Computed values

O4TmV in I41/amd, no. 141 was studied in MACE-MPA-0 (machine-learned potential), where its cell volume per atom equals 13 Å³/atom. Experimentally, O4TmV (I41/amd) has a volume of 12.66 Å³/atom (diffraction).
Within PET-OMat-S (machine-learned potential), BrCl3Cs2Yb in Immm, no. 71 is found to have a cell volume per atom of 37 Å³/atom.